hematite (Fe2O3): theory against experiment

Density. Calculations give 5.28 g/cm³ with HSE06, 5.56 g/cm³ with PBEsol, 5.29 g/cm³ with PBE0, 5.36 g/cm³ with HSE06+D3, 5.27 g/cm³ with r²SCAN+U+rVV10, 5.07 g/cm³ with PBE+U, 5.32 g/cm³ with r²SCANh, 5.32 g/cm³ with r2SCAN, 5.36 g/cm³ with r²SCAN+rVV10, 5.23 g/cm³ with r²SCAN+U and 5.214 g/cm³ with PBE. Measurements give 5200 kg/m³, or 5.2 g/cm³ (hematite, 293 K), 5.26 g/cm³ (hematite, specific gravity), 5.25 g/cm³ (288 to 293 K) and 5.24 g/cm³ (hexagonal).

Direct gap. Calculations give 2.35 eV with GW (G0W0 from r²SCAN), 0.47 eV with rev-vdW-DF2, 0.12 eV with MS2, 1.52 eV with r²SCAN+D4, 0.54 eV with PBE+D3, 4.20 eV with PBE0, 0.47 eV with vdW-DF-cx, 0.58 eV with PBE, 1.54 eV with r2SCAN, 3.44 eV with HSE06, 0.50 eV with optB88-vdW, 0.57 eV with vdW-DF2, 0.35 eV with PBEsol and 0.47 eV with rVV10. In the lab it is 2.58 eV (smallest direct gap, corundum, photoelectrochemical spectral response).

Static dielectric constant. Calculations give 21.3 with r²SCAN+U, with HSE06's ε∞ and 26.5 with PBEsol+U. Experiment gives 25 (hematite, mineral).

C33. Calculations give 314 GPa with r²SCAN+D3, 276 GPa with PBEsol, 424 GPa with LDA, 396 GPa with MS2, 355 GPa with r²SCAN0, 268 GPa with optB88-vdW, 235 GPa with vdW-DF2, 314 GPa with r²SCAN+D4, 334 GPa with HSE06+D3, 261 GPa with PBE, 329 GPa with HSE06, 329 GPa with PBE0, 311 GPa with r2SCAN and 318 GPa with r²SCAN+U. Measurements give 299.2 GPa (single crystal, 298 K, ultrasonic).

Néel temperature. Calculations give 1043 K with r²SCAN linear response, Monte Carlo and 784 K with r²SCAN+U fit to orders, Monte Carlo. Measurements give 680 °C, or 953 K (α, approximate).

Lattice constant a. Calculations give 5.028 Å with HSE06, 4.997 Å with r²SCAN+D4, 5.106 Å with vdW-DF2, 5.059 Å with BLYP, 5.051 Å with revPBE, 5.002 Å with revTPSS, 4.648 Å with LDA, 5.007 Å with PBE, 4.961 Å with vdW-DF3-opt2, 5.028 Å with PBE0, 5.093 Å with r2SCAN, 4.92 Å with PBEsol, 4.99 Å with optB88-vdW and 5.003 Å with revPBE+D3. In the lab it is 5.04 Å (hematite).